Computed values

We ran r2SCAN on ordered AlP0.5Sb0.5 (No. 115) (ε_biax = -1% in the (110) plane) and found that its average volume per atom is 24 Å^3/atom.

When Nb5Cr (No. 65) (ε_biax = -3.6% in the (010) plane) is calculated with r2SCAN (remark: doubtful: the average over energy may be far from the value at the Fermi level itself, and can even change the other way), the electronic DOS in a window of about ±0.2 eV centered on the Fermi energy is 1.189 states/eV per atom.

We ran rVV10 on PtSSe (No. 166) (shear strain of +3.6% between the [1-100] and [0001] directions) and found that its lowest zone-center optical phonon frequency (negative if imaginary) is 27.90 cm^-1.

We ran r2SCAN on WRuCoNi (Pmmm) (+1% biaxial strain in the (001) plane) and found that its electronic DOS in a window of about ±0.2 eV centered on the Fermi energy is 0.634 states/eV per atom, its mean Fermi velocity ⟨vF⟩ is 3.579 10⁵ m/s, its DOS spin polarization near EF is 23.28 %, its largest local magnetic moment (spin contribution) is 1.266 μB, its strain energy per atom is 3.396 meV atom⁻¹ and its ⟨σ∥⟩ (tension positive) is 4.066 GPa.

When SrCa2SSe2 (No. 71) (ε_biax = -1.2% in the (001) plane) is calculated with PET-MAD-S 1.6 (machine-learned potential), the average volume per atom is 26 Å^3/atom.

We ran BLYP on YGa3O6 (R3) (remark: doubtful: it includes the strain energy of another functional's geometry) and found that its formation energy from the elements is -2.2 eV atom⁻¹.

When Ti6Mo3WAl2 (No. 107) is calculated with r2SCAN, the density ρ is 7.017 g/cm³, the mean nearest-neighbour distance is 2.701 angstrom, the lattice parameter along the a axis is 4.569 angstrom, the cell length c is 18.43 angstrom, the avg. distance from Mo to its 14 NNs is 2.923 angstrom and the avg. distance from W to its 14 NNs is 2.921 angstrom.

When AgZr2Al (No. 123) is calculated with EAM (force field), the bulk modulus is 98 GPa.

When BeCdSi2As4 (I-4) is calculated with WC, the calculated energy gap is 1.0 eV.

When V3Mo3Al2C4 (No. 164) is calculated with PBEsol, the electronic DOS in a window of about ±0.4 eV centered on the Fermi energy is 0.676 states/eV per atom, the Hill-averaged shear modulus GH is 134.6 GPa, the aggregate Young's modulus Y (VRH) is 334.5 GPa, the elastic tensor component C11 is 383.3 GPa, the elastic tensor component C12 is 106.0 GPa and the elastic tensor component C13 is 150.7 GPa.

We ran HISS on CaLa2Pd3 (P4/mmm) and found that its calculated energy gap is 0.0 eV.

When Mg6SnO8 (No. 225) is calculated with r2SCAN, the density ρ is 4.191 g/cm³, the mean nearest-neighbour distance is 2.091 angstrom, the lattice parameter along the a axis is 8.537 angstrom and the average Mg-site bond length (6 nearest neighbors) is 2.136 angstrom.

When Ba2AuAs (No. 225) is calculated with r2SCAN, the average volume per atom is 32 Å^3/atom.

In the lab, CuInW2O8 (C2/c) shows a volume of 11.68 Å³/atom (diffraction). We ran SevenNet-0+D3(BJ) (machine-learned potential) on CuInW2O8 (No. 15) and found that its average volume per atom is 12 Å^3/atom.

When BaCO3 (R3m) (-1% biaxial strain in the (0001) plane) is calculated with PBEsol, the strain energy per atom is 0.983 meV atom⁻¹ and the ⟨σ∥⟩ (tension positive) is -1.043 GPa.

When Sc3C2 (No. 166) is calculated with r2SCAN, the density ρ is 3.135 g/cm³, the mean nearest-neighbour distance is 2.241 angstrom, the lattice parameter along the a axis is 3.362 angstrom, the cell length c is 25.80 angstrom and the average C-site bond length (6 nearest neighbors) is 2.310 angstrom.